Calculated properties

Crystal; Space group; System; Theory; Remark; Result; measured
C54-TiSi2; -; -1.2% uniaxial deformation along [100]; PBEsol+DMFT; -; "largest persistent d-electron local moment in the paramagnet 0.077 μ_B; largest instantaneous d-shell magnetic moment 1.639 μ_B; mass enhancement m*/m 1.096"; -
ZrLi2KCsS4; P2, no. 3; -; r2SCAN+SOC; -; direction-averaged hole mass m_h (harmonic mean) 1.354 mₑ; -
SnSi3Ge4; P3m1; at 0.5 GPa; HSE06; without LO-TO splitting; highest-frequency Γ mode without LO–TO splitting 469 1/cm; -
LiZn2GaS4; I-42m; -; SevenNet-0 (machine-learned potential); -; ΔE_f -0.92 eV atom⁻¹; -
chalcopyrite Ga0.5Al0.5P; -; +1.5% isotropic strain within the (001) plane; r²SCAN; -; "ΔE vs. the undeformed cell 3.922 meV atom⁻¹; average in-plane stress (tensile positive) 2.070 GPa"; -
ordered LiGaS1.5Se0.5; C2, no. 5; applied [001]–[010] shear of +6.75%; DD-r2SCANH; -; calculated E_g (direct) 4.629 eV; -
AlYSbAsO8; I-4m2, no. 119; -; r²SCAN; without LO-TO splitting; highest-frequency Γ mode without LO–TO splitting 983 1/cm; -
Cd5Se4Te; I4/mmm; -; PBEsol; -; ΔE_f -0.42 eV atom⁻¹; -
Sr2MgS3; P-3m1; -; PET-OMat-S (machine-learned potential); without LO-TO splitting; highest-frequency Γ mode without LO–TO splitting 304 1/cm; -
Al2Ca3O6; I4/mmm, no. 139; -; r2SCAN+D3(BJ); doubtful; effective mass of electrons 0.62 mₑ; -
HgSnAsSb; I212121; -; AM05; -; density of states N(E) averaged over approximately E_F ± 0.2 eV 0.086 states/eV per atom; -
BaPbC4N4S4; C2; -; r²SCAN; -; "avg. distance from Pb to its 4 NNs 2.688 Å; avg. distance from Ba to its 4 NNs 2.831 Å"; -
MoTiCN; P4mm, no. 99; constrained to the TiNbCN lattice; r²SCAN; -; "average nearest-neighbor distance ⟨d_NN⟩ 2.132 Å; mean bond length between the Mo site and its 6 nearest neighbours 2.189 Å"; -
Bi2YLa; R-3m, no. 166; -0.5% isotropic strain within the (10-10) plane; r2SCAN+SOC; -; V/N 33.8 A^3/atom; -
Al3In2ZnY3; P-62m, no. 189; -; SevenNet-l3i5 (machine-learned potential); without LO-TO splitting; highest-frequency Γ mode without LO–TO splitting 234 1/cm; -
NiTa2O6; C2/m; -; vdW-DF; doubtful: it includes the strain energy of another functional's geometry; ΔE_f -2.51 eV atom⁻¹; -
CdPbBaO2Br2; Cm, no. 8; -; vdW-DF-C09; -; V/N 23.5 A^3/atom; -
4H-ZnS; P63mc; +1.6% uniaxial strain along [0001]; Stillinger-Weber (force field); -; V/N 19.9 A^3/atom; unstrained ZnS (4-layer polytype, P63mc): volume 19.81 Å³/atom (diffraction)
GaSF; R3m, no. 160; under 8 GPa pressure; rVV10; -; calculated E_g (direct) 3.205 eV; -
ZnAgPd2; P4/mmm, no. 123; -; MACE-MPA-0 (machine-learned potential); -; "C44 68.48 GPa; Poisson's ratio (Voigt–Reuss–Hill average) 0.338; longitudinal sound velocity v_l (polycrystalline) 4.162 km s⁻¹; polycrystalline transverse sound velocity 2.059 km s⁻¹; θ_D from the mean sound velocity 275.5 K"; -
ordered Hf0.5Zr1.5Cu; P4mm, no. 99; constrained to the HfZr3Au2 lattice; r²SCAN; without LO-TO splitting; highest-frequency Γ mode without LO–TO splitting 181 1/cm; -
ordered Ti1.5Zr1.5Au; R32, no. 155; -; r²SCAN; -; "density 9.000 g/cm^3; average nearest-neighbor distance ⟨d_NN⟩ 2.725 Å; unit cell dimension a 7.496 Å; c 9.229 Å; mean bond length between the Zr site and its 14 nearest neighbours 3.094 Å"; -
WTl2O4; I-42m, no. 121; -; HSE12; without LO-TO splitting; highest-frequency Γ mode without LO–TO splitting 960 1/cm; -
ZrPdCu; I4mm; -; optPBE-vdW; -; ΔE_f -0.51 eV atom⁻¹; -